Compound  Symmetry  System  measured  Functional  Remark  Result
alpha-cristobalite O2Si  -  (0 0 1) surface plane, 7.0 Å film  bulk O2Si (P42/mnm): optical gap 8.75 eV (single crystal, 290 K, optical absorption threshold)  PBEsol  -  calculated minimum direct band gap 3.633 eV
monoclinic ClHf2PS2  Pm, No. 6  -  -  PBE+D3(BJ)  -  V/N 21.9 A^3/atom
monoclinic GeN2OSi  P21, No. 4  antimony incorporated on the germanium sublattice, 1 in 6  -  HSE06@PBE  doubtful  calculated largest Eg near the Fermi energy 1.755 eV
cubic Cl3CsSn  Pm-3m, No. 221  -  a = 5.504 Å (diffraction); Cl3CsSn (monoclinic, P21/c): density 3.46 g/cm³ (single crystal, X-ray density)  r²SCAN  -  volumetric mass density 3.434 g/cm3; mean nearest-neighbour distance 3.017 Å; a 5.573 Å; mean separation ⟨d⟩ between chlorine and its 2 closest neighbors 2.786 Å
monoclinic MoP4Ta2W  Cm, No. 8  neutral phosphorus vacancy defect (next to 1 Mo, 2 Ta and 3 W), 24-atom cell, from the pure elements  -  PET-OMat-S (machine-learned potential)  -  formation enthalpy 3.41 eV
InN3ScY  -  (110)-oriented film, about 10 Å thick  -  LAK  -  E_vac − E_CBM 2.75 eV
rock-salt NZr  Fm-3m, No. 225  (0 0 1) surface plane, 6.8 Å film  -  r²SCAN  -  mean density of states in a window of roughly ±0.2 eV centred on EF 0.319 states/eV per atom
monoclinic Al3Ga2N6Sc  C2/m, No. 12  (0 1 0) surface plane, 13.4 Å film  -  MACE-MPA-0+D3(BJ) (machine-learned potential)  -  specific surface energy 2.75 J/m^2